Calculated properties

- ordered Sn0.5Si0.5O2 [Pmmm]: MACE-MPA-0 (machine-learned potential) volume 10.4 Å³/atom
- ScBSe3 [I-4m2]: PET-MAD-S 1.6 (machine-learned potential) volume 20.6 Å³/atom
- orthorhombic CuTe: r²SCAN+D3(BJ) volume 22.5 Å³/atom; vs experimental value: volume 21.37 Å³/atom (diffraction)
- NbAsO5 [P4/nmm]: DFT-PBE volume 13.6 Å³/atom
- LiTi2O4 spinel: GFN1-xTB (tight binding) volume 8.0 Å³/atom; vs experimental value: volume 10.55 Å³/atom (diffraction)
- CoNiSi2 [Pmn21]: MACE-MPA-0 (machine-learned potential) volume 11.8 Å³/atom
- ordered MgSn0.5Si0.5N2 [I-4]: DFT-PBE volume 12.5 Å³/atom
- Ba4Ge2Se4TeS3 [Pm]: DFT-PBEsol volume 29.6 Å³/atom
- Hf3ZrSn4S16 [P2/m]: DFT-r2SCAN volume 23.6 Å³/atom
- ordered Na0.5Li0.5CuO2 [P-1]: DFT-PBE volume 11.1 Å³/atom
- NbW6 [Fmmm]: DFT-r2SCAN volume 16.2 Å³/atom
- Si3As3N [P63/m]: PET-MAD-S 1.6 (machine-learned potential) volume 20.5 Å³/atom
- ZnHgI4 [P-4m2]: PET-OMAD-S+D3(BJ) (machine-learned potential) volume 34.4 Å³/atom
- CuSbS2 [Pnma]: PET-OMat-S (machine-learned potential) volume 21.2 Å³/atom; vs experimental value: volume 20.69 Å³/atom (diffraction)
- Ta12Ga3Ge [Fm-3]: DFT-PBE volume 17.5 Å³/atom
- Co2TiSnO6 [R3]: rigid-ion Morse (force field) volume 11.0 Å³/atom